First-principles data

[PBEsol] Ag4Au2TaNbSe7S (Pm): volume per atom = 27.6 Å³ per atom
[HSE06] tetragonal FeIrCu₂ (P4mm) (remark: not the ground state): volume per atom = 12.9 Å³ per atom
[PBEsol] tetragonal ordered Sc₀.₅Ga₀.₅N (P4mm): volume per atom = 10.4 Å³ per atom
[r²SCAN] hexagonal BaGeSb (P6̄m2): volume per atom = 33.2 Å³ per atom
[PET-OMat-S (machine-learned potential)] beta-MgAgSb (P4/nmm): volume per atom = 22.5 Å³ per atom; vs experiment: MgAgSb (I-4c2): volume = 22.27 Å³/atom (diffraction)
[r²SCAN] orthorhombic MgIr₃ (Imm2), -2.25% biaxial strain in the (001) plane: volume per atom = 14.0 Å³ per atom
[r²SCAN] Mg3RhGa2 (Immm): volume per atom = 17.9 Å³ per atom
[PET-MAD-S 1.6 (machine-learned potential)] tetragonal Pt₂CuAl (P4mm): volume per atom = 14.4 Å³ per atom
[PET-OMat-S+D3(BJ) (machine-learned potential)] B2Ga4As3Sb3 (P3m1): volume per atom = 22.5 Å³ per atom
[r²SCAN+SOC] orthorhombic Ag₂GeS₃ (Cmc2₁): volume per atom = 22.3 Å³ per atom; vs experiment: volume = 22.06 Å³/atom (diffraction)
[PBEsol] cubic Rb₂PdH₆ (Fm3̄m), -1.6% uniaxial strain along [110]: volume per atom = 16.7 Å³ per atom
[PET-OMat-S (machine-learned potential)] triclinic InGa₃S₄Te₂ (P1): volume per atom = 28.2 Å³ per atom
[PBEsol] WMo2Al (Ama2): volume per atom = 15.0 Å³ per atom
[r²SCAN] tetragonal Cs₂PbCl₃I (I4mm): volume per atom = 42.4 Å³ per atom
[PBEsol] anti-ThCr2Si2-type Gd₂BiO₂, +1% uniaxial strain along [001]: volume per atom = 20.3 Å³ per atom
[PBEsol] cristobalite-type AlPO₄ (I4̄): volume per atom = 15.8 Å³ per atom; vs experiment: AlPO4 (P3121): volume = 12.86 Å³/atom (diffraction)